Calculated properties

With r²SCAN, we obtain for α-Al4C4Si a mean linear thermal expansion coefficient at 300 K within the full quasi-harmonic approximation (r2SCAN) of 4.8 ppm/K and a degree of cancellation of the positive thermal expansivity contribution by negative-γ phonon modes at T = 300 K (r2SCAN meta-GGA) of 0.00 %. Experimentally, Al4C4Si (P63mc) has a linear thermal expansion coefficient of 7.16 10⁻⁶/K (polycrystal, 295 to 1473 K). Calculations on CaNaP (#216) with r²SCAN0 yield a mean atomic volume of 26 Å3/atom. Calculations on BaO6Pb2Sr (#31) with Meep, on r²SCAN with the gap of HSE06 yield a metalens zone efficiency at 633 nm of 17.3 %. With Boltzmann equation in r²SCAN, we obtain for Sm3GaO6 (Cmc21) a r2SCAN BTE coherent share of κ_lat at 300 K of 6.80 %, a lattice thermal conductivity anisotropy ratio κ_max/κ_min at 300 K (BTE, r2SCAN) of 1.48, a minimum principal component of κph(300 K) from the BTE at the r²SCAN level of 4.21 W/m·K, a mean ratio of phonon line width to phonon frequency at 300 K (DFT-BTE, r2SCAN) of 1.98 % and an average lattice thermal conductivity at 300 K (r2SCAN) of 5.11 W/m·K. With r²SCAN, we obtain for Fe4Pd5 (#139) a maximum local moment m_max of 3.30 μ_B, a net magnetization of 1.34 T, a modulus of the electron spin polarization P(EF) of 71 % and an energy gain of the FM state over the most stable alternative spin configuration of 32 meV per magnetic atom. With r²SCAN+rVV10, we obtain for Bi2Ca3Te6 (#166) a ΔHf of -1.2 eV atom⁻¹. Calculations on Ag2BeGeSe4 (#82) with r²SCAN yield a ρ_calc of 5.53 g/cm3, a decomposition energy (negative if stable) of 7 meV per atom and an E_coh of 3.35 eV atom⁻¹. With r²SCAN, we obtain for molybdenum digermanide (MoGe2) (#62) a mean atomic volume of 16 Å3/atom. Experimentally, it has a volume of 15.65 Å³/atom (diffraction).